formula	space group	case	functional	energy of formation [eV/atom]	measured
NiPu	Fd3̄m	-	r2SCAN	-0.18	-
NiCo₂MnSc₂	C2/m	-	r2SCAN	-0.32	-
TlCl₂	R3m	-	r²SCAN+rVV10	-0.93	-
NaLiMn3S4	Fmm2	-	r2SCAN	-1.21	-
Au₂CsSb	P6₂22	-	HSE06	-0.42	-
CuS	R3m	-	PBE	-0.05	CuS (P63/mmc): formation enthalpy = -53.1 kJ/mol (298 K)
TaOsLi₂O₆	Pc	-	r2SCAN	-2.22	-
IrOF₃	Cc	-	r2SCAN	-1.31	-
RbScF4	Cmcm	-	r²SCAN+rVV10	-3.91	-
Bi₂Te₃	P6₃/mmc	no spin	r²SCAN+rVV10	-0.25	Bi2Te3 (hexagonal, R-3m): formation enthalpy = -78.7 kJ/mol (298 K)
tetradymite-type Bi₂Te₂Se	R3̄m	-	r²SCAN+rVV10	-0.34	formation enthalpy = -102 kJ/mol (at 298 K, by electromotive force measurements)
YKCs₂I₆	Fm3̄m	-	r2SCAN	-1.72	-
Lu₂SrSe₄	Pnma	-	r²SCAN+rVV10	-2.21	-
RuCoSbO₆	P4₂nm	-	r²SCAN+U	-1.41	-
BeSiF₆	Imm2	-	HSE06	-3.23	-
CrSi₂O₅	Pmma	-	r²SCAN+U	-2.78	-